Calculated properties

When NiTi2 (Fd-3m) is measured, the volume is 15.11 Å³/atom (diffraction).
Task: estimate the r²SCAN result for NiTi2 in Fm-3m, cubic.
Answer: volume 16 Å³ per atom

Q: What does PBEsol give for HfZr3N4 in Cmmm, orthorhombic?
A: The volume is 12 Å³ per atom.

Q: What does GFN1-xTB (tight binding) give for Co3NiSi4 in R3, rhombohedral (-1.5% uniaxial strain along [1-100])?
A: The total energy per atom referenced to zero strain is 1.307 meV atom⁻¹ and the longitudinal stress in uniaxial tension (+) or compression (−) is -2.354 GPa.

Q: What does PBE give for ZrSiC2 in P3m1, trigonal (+3% uniaxial strain along [1-100], other dimensions held) (remark: doubtful)?
A: The orientationally averaged electronic relative permittivity ε_r,∞ is 15.49 and the long-wavelength index of refraction (isotropic average) is 3.936.

Q: What does PBE give for Ca2RuNbO6 in P4/mmm, tetragonal (on the lattice of Sr2RuNbO6)?
A: The total magnetic moment per atom is 0.1 μB/atom.

Experiment gives unstrained BaZrO3 (cubic perovskite, Pm-3m) a smallest direct gap of 4.89 eV (UV-visible transmittance).
Task: estimate the HSE06@PBE result for BaZrO3 in I4/mcm, tetragonal (-1% uniaxial strain along [001]).
Answer: computed direct band gap 5.085 eV

Q: What does PET-MAD-S 1.6 (machine-learned potential) give for TiMoN2 in P3m1, trigonal?
A: The E_form is -0.9 eV atom⁻¹.

Task: estimate the PET-MAD-S 1.6 (machine-learned potential) result for Mg3ZnO4 in Pmmm (-2% uniaxial strain along [100]).
Answer: total energy per atom referenced to zero strain 3.698 meV atom⁻¹ and longitudinal stress in uniaxial tension (+) or compression (−) -6.404 GPa